We ran DFT (LDA) on TaVSi4 (P2) and found that its mean atomic volume is 13.2 Å³/atom.

When GaScO₃ (R32) (+1% (0001) biaxial strain) is calculated with CHGNet 0.3.0 (machine-learned potential), the mean atomic volume is 11.1 Å³/atom.

Experiment gives unstrained P4S5 (P21/m) a volume of 23.20 Å³/atom (diffraction). When P4S5 (P21/m) (-0.75% uniaxial strain along [001]) is calculated with r2SCAN+D3(BJ), the mean atomic volume is 22.7 Å³/atom.

When W₂GeSi₃ (Amm2) is calculated with LAK, the mean atomic volume is 13.9 Å³/atom.

Measurements on Bi (R-3m) find a volume of 35.38 Å³/atom (diffraction). We ran PET-MAD-S 1.6 (machine-learned potential) on simple cubic Bi and found that its mean atomic volume is 34.5 Å³/atom.

Experiment gives unstrained LaAlO3 (Pm-3m) a volume of 11.11 Å³/atom (diffraction). When cubic LaAlO3 (Pm-3m) (-0.8% biaxial strain in the (001) plane) is calculated with DFT (LDA), the mean atomic volume is 10.4 Å³/atom.

We ran DFT-PBEsol on TiZrSrBaO₆ (P4/n) and found that its mean atomic volume is 13.2 Å³/atom.

We ran PET-MAD-S 1.6 (machine-learned potential) on ReWO₆ (P4/mmm) (under an applied pressure of 7.5 GPa) and found that its mean atomic volume is 13.0 Å³/atom.

When GaPb3 (P63/mmc) (+1% biaxial strain in the (0001) plane) is calculated with SCAN, the mean atomic volume is 28.6 Å³/atom.

We ran PET-OMat-S+D3(BJ) (machine-learned potential) on Zn₃Pb₂MgSe₆ (P31m) and found that its mean atomic volume is 27.8 Å³/atom.

When Al₂Ge₄O₁₁ (P-1) (+1% strain applied along the [010] axis) is calculated with PET-OMat-S+D3(BJ) (machine-learned potential), the mean atomic volume is 14.0 Å³/atom.

When MoTi (C2/m) is calculated with DFT (LDA), the mean atomic volume is 15.2 Å³/atom.

When LaYAl2O6 (Pm) is calculated with DFT-PBE, the mean atomic volume is 12.7 Å³/atom.

When GeAs₂S₂Te₂ (Imm2) is calculated with PET-MAD-S 1.6 (machine-learned potential), the mean atomic volume is 25.2 Å³/atom.

When MgLu2Al (Fm-3m) is calculated with PW91, the mean atomic volume is 23.2 Å³/atom.

When CrNb₂Hf₂N₅ (R3m) is calculated with SevenNet-0 (machine-learned potential), the mean atomic volume is 10.9 Å³/atom.

When WVN2 (P-3m1) is calculated with SevenNet-0 (machine-learned potential), the mean atomic volume is 9.5 Å³/atom.

When AuSbSe₂ (P3m1) is calculated with DFT-r2SCAN, the mean atomic volume is 29.6 Å³/atom.

When Ga₄InP₅ (R3m) is calculated with GFN1-xTB (tight binding), the mean atomic volume is 23.0 Å³/atom.

When SnZrPb₂O₆ (P4/mmm) (under an applied pressure of 2.5 GPa) is calculated with PET-OMat-S (machine-learned potential), the mean atomic volume is 14.1 Å³/atom.

We ran DFT-PBEsol on InAl5N5Sb (P3m1) and found that its mean atomic volume is 13.4 Å³/atom.

We ran PET-MAD-S 1.6 (machine-learned potential) on Cu₄Ni (C2/m) (-1% (100) biaxial strain) and found that its mean atomic volume is 11.1 Å³/atom.

We ran DFT-PBE on TiSi (Cmmm) (-1% strain applied along the [100] axis) and found that its mean atomic volume is 14.6 Å³/atom.

Experiment gives In (I4/mmm) a volume of 25.49 Å³/atom (diffraction). When face-centered tetragonal In is calculated with DFT-r2SCAN, the mean atomic volume is 26.2 Å³/atom.

We ran PET-OMat-S (machine-learned potential) on GaAg₂Tb (Fm-3m) (-0.8% strain applied along the [001] axis) and found that its mean atomic volume is 20.0 Å³/atom.

When Zr₃HfO₈ (Pm) is calculated with SevenNet-l3i5 (machine-learned potential), the mean atomic volume is 21.6 Å³/atom.

We ran DFT-PBE on Cd₃SSe₂ (P3m1) and found that its mean atomic volume is 28.5 Å³/atom.

When LaGaO3 (R-3c) is measured, the volume is 11.91 Å³/atom (diffraction). When rhombohedral LaGaO3 (R-3c) is calculated with DFT-PBE, the mean atomic volume is 12.3 Å³/atom.

When Pd₄Fe (R-3m) is calculated with MACE-MPA-0 (machine-learned potential), the mean atomic volume is 14.9 Å³/atom.

As measured, unstrained Ga2HgS4 (I-4) has a volume of 22.21 Å³/atom (diffraction). We ran CHGNet 0.3.0 (machine-learned potential) on defect chalcopyrite Ga₂HgS₄ (+1% strain applied along the [001] axis) and found that its mean atomic volume is 23.9 Å³/atom.

When LaAgGa3 (I-4m2) is calculated with DFT (LDA), the mean atomic volume is 19.2 Å³/atom.

We ran DFT (LDA) on HgZnSe2 (P3m1) and found that its mean atomic volume is 24.8 Å³/atom.